Calculated properties

Calculations on tetragonal BiSnSr2P2 in #99 with DFT-PBE yield a heat of formation of -0.70 eV atom⁻¹.
With MACE-MPA-0 (machine-learned potential), we obtain for trigonal Sn3SrBa2O9 in #164 a G_Hill of 83.12 GPa, a Hill Young's modulus E_H of 206.8 GPa, a highest phonon frequency at q = 0 for the cell used in the calculation of 710.3 1/cm, a ΔE_mix vs. Pm-3m BaSnO3 and Pm-3m SrSnO3 of 1.736 meV/atom, a Poisson's ratio from the Hill-averaged bulk and shear moduli of 0.244 and an aggregate compressional wave velocity V_P of 6.083 km/s.
With DFT (LDA), we obtain for the monoclinic PtIrGeSi (010) surface in #11 (3.6 Å thick film) a density of electronic states g(E) within roughly 0.2 eV on either side of the Fermi level of 0.452 states/eV per atom.
Calculations on a (10-11) film of CaZn2Sb2 (about 14 Å thick, with Sn for the outermost Zn) with DFT-PBE yield a mean nearest-neighbor separation of 2.838 Å, a height difference Δz between the highest and lowest atoms of 13.64 Å and a distance from a substituted site to the nearest host atom in the film of 2.985 Å.
Calculations on the ε-Ti2N (100) surface in #136 (12.4 Å thick film) with DFT-PBE yield a density of electronic states g(E) within roughly 0.2 eV on either side of the Fermi level of 0.899 states/eV per atom.
With DFT-PBEsol, we obtain for Cl substituting for I in a sheet of MgI2 (1 in 24) an electron affinity of 2.72 eV.
Calculations on rhombohedral Mo5W2 in #166 with DFT-PBE yield a density of electronic states g(E) within roughly 0.2 eV on either side of the Fermi level of 0.555 states/eV per atom.
With DFT-PBEsol, we obtain for the monoclinic WNbGe2Si2 (010) surface in #8 (6.6 Å thick film) a mean nearest-neighbor separation of 2.564 Å, a vertical distance between the film's topmost and bottommost nuclei of 5.047 Å and a shortest interatomic distance of 2.512 Å.
With DFT-PBE, we obtain for a neutral P interstitial in Al2PAs in Cm (36-atom cell, from the pure elements) (remark: doubtful) a defect formation energy of 3.25 eV.
Calculations on rhombohedral ordered Si1.5Ge1.5N4 in #166 with DFT-PBE yield a heat of formation of -0.46 eV atom⁻¹.
With DFT-PBE, we obtain for monoclinic SnSiGe in #8 a mean nearest-neighbour (NN) distance of silicon for a coordination number of 4 of 2.516 Å and a mean nearest-neighbour (NN) distance of germanium for a coordination number of 4 of 2.534 Å.
Calculations on a neutral Ge-on-Sn antisite in monoclinic Sn2GeSe6 in #12 (pure-element reservoirs, 27-atom supercell) with DFT-r2SCAN (remark: doubtful: it includes the strain energy of another functional's geometry) yield a defect formation energy of 0.85 eV.
With HSEsol, we obtain for a sheet of rhombohedral ScSbSeTe2 in #160 (1L) (remark: doubtful) an ionisation energy of 4.72 eV.
With revPBE, we obtain for the (010) surface of NbW3 in Cmmm (9.0 Å film) (remark: doubtful) a density of electronic states g(E) within roughly 0.2 eV on either side of the Fermi level of 0.668 states/eV per atom.
With DFT-PBEsol, we obtain for S substituting for N in monoclinic LiH2N in #5 (on 1 of 8 sublattice sites) a unit-cell parameter a of 6.997 Å, a lattice constant b of 10.41 Å, a c of 5.050 Å, an average distance from the dopant site to its 2 nearest neighbors of 1.712 Å and a volume change per atom of 7.985 %.
Calculations on Ga substituting for Si (next to 6 Mn and 3 Nb) in NbMnSi in P-62m (16.7% Ga) with WC yield a density of electronic states g(E) within roughly 0.4 eV on either side of the Fermi level of 0.762 states/eV per atom, a spin polarisation near the Fermi level of 19.81 %, a total spin magnetic moment of the cell of 2.817 μ_B and a maximum local spin moment of 0.546 μ_B.
With LDA+SOC, we obtain for trigonal Al4TeSSe2 in #156 a heat of formation of -0.62 eV atom⁻¹.
Calculations on the (100) surface of RhNiAs in P4/nmm (5.3 Å film) with DFT-PBEsol yield a mean nearest-neighbor separation of 2.351 Å, a vertical distance between the film's topmost and bottommost nuclei of 3.660 Å and a shortest interatomic distance of 2.312 Å.
Calculations on a neutral O vacancy (site 2 of 4) in monoclinic NiLiP2O7 in #5 (periodic cell with 33 atoms) with DFT-r2SCAN yield an average nearest-neighbor outward relaxation at the defect site of 1.134 Å and a maximum change in position of a host atom of 1.188 Å.
Calculations on SnPbO2 in P4mm with PBE+D3(BJ) yield a V/N of 18.7 Å³/atom.
Measurements on Sb2Se3 (orthorhombic, Pbnm setting, Pnma) find an ionisation energy of 5.13 eV ((100) face, XPS valence band edge and secondary electron cut-off). With DFT (LDA), we obtain for a sheet of orthorhombic Sb2Se3 in #62 (2 ML) an ionisation energy of 5.12 eV.
Calculations on rhombohedral ScSbSe2Te in #160 with PET-OMat-S+D3(BJ) (machine-learned potential) yield a V/N of 26.2 Å³/atom.
With DFT-PBE, we obtain for the monoclinic Nb2HfC3 (100) surface in #12 (9.6 Å thick film) a surface energy γ of 3.24 J/m2.
Calculations on a sheet of NbSn3S8 with DFT-PBEsol (remark: doubtful) yield a density of electronic states g(E) within roughly 0.4 eV on either side of the Fermi level of 0.267 states/eV per atom.
With DFT-PBE, we obtain for a (001)-oriented surface of altaite (PbTe) (9.8 Å thick film) a mean nearest-neighbor separation of 3.182 Å, a vertical distance between the film's topmost and bottommost nuclei of 6.484 Å and a shortest interatomic distance of 3.123 Å.
With PBE0@PBE, we obtain for rhombohedral MgGaInO4 in #160 a calculated band gap of 4.12 eV.
Calculations on monoclinic MgSb2 in #11 with DFT-PBEsol yield a shortest interatomic distance of 2.922 Å.
With PBE+D3(BJ), we obtain for a sheet of rhombohedral BiSbS3 in #160 (2 ML) (remark: doubtful) an ionisation energy of 5.81 eV.
As measured, PdLi (Pm-3m) has a volume of 13.31 Å³/atom (diffraction). With PET-OMat-S (machine-learned potential), we obtain for B2 PdLi a V/N of 13.4 Å³/atom.
Calculations on tetragonal Sn2TiZrBa4O12 in #139 with rigid-ion Morse (force field) yield a G_Hill of 91.86 GPa, a Hill Young's modulus E_H of 231.6 GPa, a highest phonon frequency at q = 0 for the cell used in the calculation of 825.8 1/cm and a ΔE_mix vs. P4/mmm Ba2TiSnO6 and P4/mmm Ba2ZrSnO6 of -4.483 meV/atom.
Calculations on the (11-20) surface of TaInSe2 in P-6m2 (5.1 Å film) with DFT-PBE yield a work function φ of 4.25 eV.
With DFT-PBEsol, we obtain for a (001) film of TiC (about 11 Å thick, with V for the outermost Ti) a density of electronic states g(E) within roughly 0.2 eV on either side of the Fermi level of 0.300 states/eV per atom.